Simulation summary

formula, space group, system, experiment, functional, volume [Å^3/atom]
Ti4WRu3, I4/mmm, -, -, DFT (r2SCAN), 15
NiCuZnAl, P4mm, -, -, DFT (r2SCAN), 12
NaScCdF₆, P3, -, -, hybrid DFT (HSE06), 11
W2V2Si3Ge, Pm, -, -, PET-OMAD-S (machine-learned potential), 14
Li₆S₂Se, I4/mmm, +0.75% (001) biaxial strain, -, DFT (PBEsol), 16
Zr₂AuZn, I4/mmm, -, -, PET-OMat-S (machine-learned potential), 19
ε-TiO, -, +4.5% (0001) biaxial strain, unstrained TiO (Fm-3m): volume = 9.89 Å³/atom (diffraction), hybrid DFT (HSE06), 11
IrAg₇, Fm-3m, -, -, DFT (r2SCAN), 17
MgPt5, Cmmm, +1.5% uniaxial strain along [100], -, DFT (PBEsol), 15
Ta₂GaC MAX phase, -, -, -, DFT (PBEsol), 14
TaRu₅Al₄, P4/mmm, -, -, DFT (PBEsol), 14
AlB2, P6/mmm, +1% uniaxial strain along [0001], -, hybrid DFT (HSE06), 9
MoAs₂, P-6m2, -, MoAs2 (C2): volume = 16.77 Å³/atom (diffraction), TM, 19
Cd₃Pt₄In, I4/mmm, -, -, DFT (r2SCAN), 17
SnGeSi₄, I-4m2, -1.5% (001) biaxial strain, -, MS2, 22
MgY₃O, Pmmm, -, -, hybrid DFT (HSE06), 23
ordered AuBr₁.₅Cl₀.₅, Pm, -, -, r2SCAN+D3(BJ), 28
ZnMoN2, P63/mmc, -, -, DFT (PBEsol), 10
LiCd₂InTe₄, I-42m, -, -, PET-MAD-S 1.6+D3(BJ) (machine-learned potential), 33
ordered Mg₀.₇₅Zn₀.₂₅O, Pmmm, +1.2% (001) biaxial strain, -, rigid-ion Morse (force field), 10
delafossite LaCuO₂, R-3m, -, volume = 18.10 Å³/atom (diffraction), PET-OMAD-S (machine-learned potential), 18
ordered Sn₀.₅Ge₂.₅C, Cmm2, -, -, HSE03, 18
W₅MoN₆, P3m1, -, -, hybrid DFT (HSE06), 12
MgZn2Se2Te, Cm, -, -, PET-OMat-S (machine-learned potential), 27
MoNiSi₂, Cm, -, -, DFT (PBEsol), 13
V₃Fe, Pm-3n, -0.75% (001) biaxial strain, -, PET-OMat-S (machine-learned potential), 12
L12 FePd₃, -, at 5 gigapascals, -, MS-PBEl, 14
TlPN₂, Fd-3m, -, -, GAM, 13
ordered Zr₀.₅Ti₀.₅Se₂, P2/m, +3% (100) biaxial strain, unstrained Zr0.5Ti0.5Se2 (P2/m): volume = 23.13 Å³/atom (diffraction), r2SCAN+D3(BJ), 25
TaNi, P4/mmm, -, -, r2SCAN+rVV10, 14
Sr₂CoAuP₂, P-6m2, -, -, DFT (r2SCAN), 22
TiWCoCu, Pmmm, -, -, hybrid DFT (HSE06), 13